First-principles data

## NaYSe2 (space group R-3m)
GGA-PBEsol results
C33: 58.20 GPa
C44: 23.36 GPa
Hill-averaged Poisson ratio: 0.236
longitudinal sound velocity v_l (polycrystalline): 4.131 km/s
transverse sound velocity v_t of the polycrystalline aggregate: 2.429 km/s
Debye temperature from elastic constants: 274.2 K

## rock-salt ZrC (space group Fm3̄m)
GGA-PBE results
density of states within about 0.4 eV of the Fermi energy: 0.156 states/eV per atom

## hexagonal GaN, (0001) in-plane biaxial strain of -0.75%
GGA-PBEsol results
unit-cell parameter a: 3.158 Å
lattice constant c: 5.202 Å
theoretical density: 6.191 g/cm^3
mean distance to the closest neighbouring atom: 1.936 Å
min. Ga–1NN distance: 1.936 Å
maximum distance from Ga to its first-shell neighbors: 1.949 Å
experiment: GaN (wurtzite, P63mc): a = 3.189, c = 5.186 Å (single crystal, 5e+19 carriers per cm³, 298 K, high-pressure grown platelets); unstrained GaN (P63mc): density = 6.15 g/cm³ (298 K)

## α-MgH2 (space group P42/mnm)
HSE06@PBE results
calculated band-gap energy: 4.81 eV

## ZnBeS₂ (space group P3m1)
HSE06@PBE results
calculated direct band gap: 4.485 eV

## InAlP2 (space group P-4m2)
optB88-vdW results
electron effective mass m*: 0.14 m_0

## Mo₃Nb (space group P4/mmm)
r2SCAN meta-GGA results
ρ_0λ averaged over transport directions: 7.781 10⁻¹⁶ Ω m²
in-plane ρ_0 × λ (⊥ c): 7.749 10⁻¹⁶ Ω m²
out-of-plane (c-axis) ρλ product: 7.846 10⁻¹⁶ Ω m²
Hill-averaged Poisson ratio: 0.310
longitudinal sound velocity v_l (polycrystalline): 6.330 km/s
transverse sound velocity v_t of the polycrystalline aggregate: 3.324 km/s

## tetragonal CrB
GGA-PBEsol results
bulk modulus K: 322 GPa
experiment: CrB (Cmcm): bulk modulus = 269 GPa (powder, X-ray diffraction under hydrostatic compression)

## AlBP₂ (space group P3m1), +3% [11̄00] uniaxial strain
HSE06 hybrid DFT results
calculated band-gap energy: 0.98 eV

## HgCdS₂ (space group P4̄m2)
PET-OMAD-S (machine-learned potential) results
Hill shear modulus: 15.75 GPa
aggregate Young's modulus Y (VRH): 43.41 GPa
maximum phonon frequency at Γ (simulation cell): 277.0 cm^-1
energy of mixing ΔE_mix (reference states: HgS and CdS, both in space group F4̄3m): 2.903 meV atom⁻¹
Hill-averaged Poisson ratio: 0.378
longitudinal sound velocity v_l (polycrystalline): 3.583 km/s

## zinc-blende CdTe
GGA-PBE results
energy relative to wurtzite: -4.13 meV atom⁻¹

## rock-salt NbC
r2SCAN meta-GGA results
mean atomic volume: 11.2 Å^3/atom
experiment: volume = 11.16 Å³/atom (diffraction)

## zinc-blende InP (space group F-43m), at 6 GPa
GGA-PBEsol results
remark: without LO-TO splitting
top zone-centre optical mode: 327 cm^-1
experiment: InP (F-43m): highest zone-centre phonon = 304 cm⁻¹ (at room temperature, by Raman scattering, on a single crystal)

## ZnTe (space group F4̄3m), +3% [111] uniaxial strain
PET-MAD-S 1.6 (machine-learned potential) results
strain-induced change in total energy: 6.317 meV atom⁻¹
uniaxial stress (tension positive): 2.306 GPa

## rock-salt CaSe (space group Fm3̄m)
PET-OMAD-S (machine-learned potential) results
average lattice thermal conductivity at 300 K: 14.69 W/m-K
κ_l,avg (300 K, no isotope scattering): 15.83 W/m-K

## calcite CaCO3 (space group R-3c), at 10 GPa
GGA-PBE results
remark: doubtful
electron effective mass m*: 1.87 m_0